DFT results

magnesium zinc oxide Mg3ZnO4 (Pm-3m, No. 221), at p = 20 GPa
functional: HSE06
computed minimum direct band gap: 6.242 eV

calcium tin telluride Ca2SnTe3 (Immm, No. 71), ε_[010] = +1%, uniaxial
functional: HISS+SOC
computed minimum direct band gap: 1.672 eV

BeCdSeTe (Pmm2), +1% biaxial strain in the (100) plane
functional: optPBE-vdW
computed minimum direct band gap: 0.769 eV

delafossite silver aluminate (R-3m, No. 166), at p = 1.5 GPa
functional: HSE06
computed minimum direct band gap: 4.188 eV

SnGeS2 (Pm, No. 6)
functional: TASK
computed minimum direct band gap: 1.288 eV

strontium tin lead oxide Sr4SnPbO8 (C2/m, No. 12)
functional: RS-DDH
computed minimum direct band gap: 4.283 eV

Al2Si2O7 (C2/m, No. 12)
functional: sX-LDA
computed minimum direct band gap: 7.022 eV

SrB2PtO6 (R-3, No. 148), at p = 8 GPa
functional: HSE06
computed minimum direct band gap: 4.370 eV

NaAlPH (P63mc)
functional: HSE06
computed minimum direct band gap: 3.819 eV

gallium aluminum nitride GaAl2N3 (P3m1, No. 156), ε_[0001] = -2%, uniaxial
functional: HSE06
computed minimum direct band gap: 4.519 eV
lab value: GaAl2N3 (alloy, P63mc): band gap 4.87 eV (film, optical transmittance and reflectance)

lithium barium zirconium sulfide Li2Ba2ZrS5 (C2/m, No. 12)
functional: r2SCAN+D3(BJ)
computed minimum direct band gap: 1.610 eV

HgZn4STe4 (R3m)
functional: HSE06
computed minimum direct band gap: 0.702 eV
direction-averaged hole mass mh (harmonic mean): 0.242 m_e

Cu2GaBTe4 (I-4, No. 82), ε_[100] = +1%, uniaxial
functional: r²SCAN
computed minimum direct band gap: 1.201 eV

potassium lithium antimonide KLi2Sb (Pmmn, No. 59)
functional: HSEsol
computed minimum direct band gap: 1.484 eV

tin zinc selenide SnZnSe2 (P63mc, No. 186)
functional: r²SCAN
computed minimum direct band gap: 1.334 eV

zinc gallate spinel, ε_[111] = -1%, uniaxial
functional: HSE06
computed minimum direct band gap: 4.587 eV